{"formula": "monoclinic GaAlAsSb", "sg": "#12", "xc": "PW91", "mean atomic volume [A^3/atom]": 21.9}
{"formula": "tetragonal ScGaAl2N4", "sg": "#99", "case": "uniaxial strain ε = -3% along [100]", "xc": "DFT-PBE", "remark": "doubtful", "static dielectric constant": 43.5}
{"formula": "triclinic SnSi3Ge4", "sg": "#1", "case": "Cm ordered phase, 42% dissimilar pairs", "xc": "SCAN", "calculated E_gap [eV]": 0.18}
{"formula": "trigonal Co5AgNi4", "sg": "#156", "xc": "DFT-PBE", "remark": "doubtful: it includes the strain energy of another functional's geometry", "ΔE_f [eV per atom]": 0.14}
{"formula": "monoclinic ZnNiF5", "sg": "#14", "xc": "PBE+U", "ΔE_f [eV per atom]": -2.16}
{"formula": "hexagonal Ti3Co3GeSi2", "sg": "#189", "xc": "SCAN", "calculated E_gap [eV]": 0.00}
{"formula": "Hf2CN", "sg": "R-3m", "case": "-2% biaxial strain in the (0001) plane", "xc": "PET-MAD-S 1.6 (machine-learned potential)", "ΔE vs. the undeformed cell [meV per atom]": 14.34, "⟨σ_∥⟩ (tension positive) [GPa]": -9.827}
{"formula": "Pb2HfSnO6", "sg": "Pmm2", "xc": "DFT-r2SCAN", "maximum first-shell Hf–neighbour separation r_max [Å]": 2.127}
{"formula": "trigonal WMoN2", "sg": "#164", "case": "biaxially strained by +2% in the (0001) plane", "xc": "DFT-PBEsol", "mean atomic volume [A^3/atom]": 10.2}
{"formula": "orthorhombic WReO6", "sg": "#51", "xc": "DFT (LDA)", "calculated E_gap [eV]": 0.00}
{"formula": "chalcopyrite AgAlSe2", "sg": "I-42d", "case": "+1.5% biaxial strain in the (110) plane", "xc": "DFT-PBE", "lattice parameter a [Å]": 6.034, "c-axis length [Å]": 11.29, "mass density [g/cm^3]": 4.732, "mean nearest-neighbour (NN) spacing [Å]": 2.494, "minimum first-shell distance around Al [Å]": 2.432, "maximum first-shell Al–neighbour separation r_max [Å]": 2.442, "measured": "unstrained AgAlSe2 (I-42d): a = 5.968 Å; unstrained AgAlSe2 (chalcopyrite, I-42d): density 5.07 g/cm³ (X-ray)"}
{"formula": "tetragonal PtPb3Se3Te", "sg": "#123", "xc": "DFT-PBEsol", "mean atomic volume [A^3/atom]": 26.1}
{"formula": "InGaO3 II", "case": "P = 3 GPa", "xc": "HSE06@PBE", "calculated E_gap [eV]": 3.27, "measured": "InGaO3 (β-Ga2O3 type, C2/m) at ambient pressure: band gap 3.3 eV (approximate)"}
{"formula": "orthorhombic NiCu3", "sg": "#65", "case": "(100) biaxial strain, ε_∥ = +2.4%, ε_⊥ = 0", "xc": "DFT (LDA)", "density of states within about 0.2 eV of the Fermi energy [states/eV per atom]": 0.513, "average band velocity magnitude at E_F [10⁵ m/s]": 4.916}
{"formula": "In4Se3S", "case": "nanosheet, ε_biax = +1.6% in plane", "xc": "DFT-PBEsol", "remark": "doubtful", "CBM depth below vacuum [eV]": 4.66}
{"formula": "alpha-Ga2O3", "sg": "#167", "xc": "DFT-PBEsol", "calculated direct gap E_g,dir [eV]": 2.925, "measured": "smallest direct gap 5.3 eV (α (corundum))"}
{"formula": "tetragonal ZnCuTe2", "sg": "#123", "xc": "TPSS", "remark": "doubtful: it includes the strain energy of another functional's geometry", "ΔE_f [eV per atom]": -0.02}
{"formula": "monoclinic Ti2N2O", "sg": "#9", "xc": "DFT-PBE", "calculated direct gap E_g,dir [eV]": 1.462}
{"formula": "tetragonal HgZn", "sg": "#123", "xc": "PET-MAD-S 1.6 (machine-learned potential)", "mean atomic volume [A^3/atom]": 19.2}
{"formula": "orthorhombic Ge3SiO8", "sg": "#44", "xc": "rigid-ion Morse (force field)", "total-energy difference E − E(ordered Cmmm) [meV per atom]": 0.357}
{"formula": "YGaAlN3", "sg": "Cm", "xc": "DFT-PBE", "minimum first-shell distance around Ga [Å]": 1.944, "maximum first-shell Ga–neighbour separation r_max [Å]": 2.008}
{"formula": "tetragonal ScAlN2", "sg": "#123", "case": "+3% shear deformation between [100] and [001]", "xc": "DFT-r2SCAN", "directionally averaged hole effective mass (harmonic mean) [m₀]": 0.356, "ΔE vs. the undeformed cell [meV per atom]": 6.141, "shear stress component [GPa]": 6.553}
{"formula": "Cd2MgPb", "sg": "P63/mmc", "xc": "DFT-PBE", "remark": "doubtful: the k-mesh, or the interpolation on it, may be too coarse", "density of states within about 0.2 eV of the Fermi energy [states/eV per atom]": 0.325}
{"formula": "hexagonal Na2Hg2CS", "sg": "#187", "xc": "vdW-DF-cx", "ΔE_f [eV per atom]": 0.34}